beta-NaFeO2-type ZnGeN$_2$ (+2.4% biaxial strain in the (001) plane) was studied in PBE, where its volume equals 12.2 Å³ per atom. When unstrained ZnGeN2 (Pna21) is measured, the volume is 11.40 Å³/atom (diffraction).
Within PBEsol, orthorhombic O4 Si1 Ti1 in Cmmm, orthorhombic (+0.75% biaxial strain in the (001) plane) (remark: doubtful) is found to have an average ε$_∞$ of 5.774.
hexagonal GeO$_2$ (at 4.5 GPa) was studied in PBEsol, where its lowest Γ-point phonon frequency excluding acoustic modes (imaginary reported as negative) equals 130.8 cm⁻¹.
trigonal C1 Ge1 Pb2 in P3m1, trigonal was studied in LDA (remark: without LO-TO splitting), where its highest Γ-point phonon frequency equals 461 cm⁻¹.
cubic ordered K$_{0.5}$Na$_{0.5}$ZnF$_3$ in Fm-3m, cubic (+1.5% uniaxial strain along [001]) was studied in PW91, where its electron band mass equals 0.46 m_0.
Within PBE, cubic Al7 Pt3 in Im-3m, cubic (remark: doubtful: it includes the strain energy of another functional's geometry) is found to have a heat of formation of -0.75 eV/atom.
Within rigid-ion Morse (force field), orthorhombic ordered Zr$_{0.5}$Ti$_{0.5}$O$_2$ in Pmn2$_1$, orthorhombic (-0.5% biaxial strain in the (001) plane) is found to have a strain energy E$_s$ of 0.633 meV atom⁻¹ and an average in-plane normal stress (+ tensile, − compressive) of -1.747 GPa.
Within PBEsol, tetragonal As2 Hf1 Li5 N1 in P4/mmm, tetragonal is found to have an elastic stiffness constant C$_{33}$ of 224.4 GPa, an elastic stiffness constant C$_{44}$ of 41.64 GPa, a Poisson's ratio (Voigt–Reuss–Hill average) of 0.206, a v$_L$ (polycrystal) of 5.325 km s⁻¹, a v$_t$ (polycrystal) of 3.240 km s⁻¹ and a θ$_D$^el of 435.7 K.